First-principles data

Au2TiAl (Fm-3m), on the lattice of Zr2TiAl
functional: r2SCAN
remark: without LO-TO splitting
highest zone-center phonon: 95 cm⁻¹

C54 titanium disilicide
functional: PBEsol
remark: without LO-TO splitting
highest zone-center phonon: 441 cm⁻¹

Ta2PtPd (Cmmm), +1% biaxial strain in the (001) plane
functional: PBEsol
remark: without LO-TO splitting
highest zone-center phonon: 194 cm⁻¹

hafnium disilicide (P6222), in the VSi2 lattice
functional: PBEsol
remark: without LO-TO splitting
highest zone-center phonon: 485 cm⁻¹

CdHg3Te4 (I-42m), +4.5% shear strain between [001] and [110]
functional: Stillinger-Weber (force field)
remark: without LO-TO splitting
highest zone-center phonon: 187 cm⁻¹

intermetallic TaPt2 (Cmcm)
functional: HSE06
remark: without LO-TO splitting
highest zone-center phonon: 185 cm⁻¹

intermetallic HfRuRhIn (F-43m)
functional: SG4
remark: without LO-TO splitting
highest zone-center phonon: 201 cm⁻¹

ordered Ga0.4Al0.6N (R3m), under an applied pressure of 4 GPa
functional: r2SCAN
remark: without LO-TO splitting
highest zone-center phonon: 871 cm⁻¹

ordered LiGaS1.5Se0.5 (C2)
functional: PET-OMAD-S (machine-learned potential)
remark: without LO-TO splitting
highest zone-center phonon: 383 cm⁻¹

B19 MoPt, (010) in-plane biaxial strain of -2.4%, no out-of-plane cell relaxation
functional: PBEsol
remark: without LO-TO splitting
highest zone-center phonon: 256 cm⁻¹

ordered MnCo2Al1.5In1.5 (I4/mmm)
functional: PBEsol
remark: without LO-TO splitting
highest zone-center phonon: 307 cm⁻¹

SiC (C2/m)
functional: PBEsol
remark: without LO-TO splitting
highest zone-center phonon: 948 cm⁻¹
lab value: SiC (3-layer polytype, F-43m): highest zone-centre phonon 795 cm⁻¹ (Raman)

YCuOS (P4/nmm)
functional: r2SCAN
remark: without LO-TO splitting
highest zone-center phonon: 554 cm⁻¹

Y3Zn2Si (yttrium zinc silicide) (P4/mmm), in the Y3Zn2Ga lattice
functional: r2SCAN
remark: without LO-TO splitting
highest zone-center phonon: 245 cm⁻¹

MoNi3Zn2 (P4/mmm)
functional: PET-OMat-S (machine-learned potential)
remark: without LO-TO splitting
highest zone-center phonon: 250 cm⁻¹

Cd2MgSeTe2 (P3m1)
functional: PBEsol
remark: without LO-TO splitting
highest zone-center phonon: 290 cm⁻¹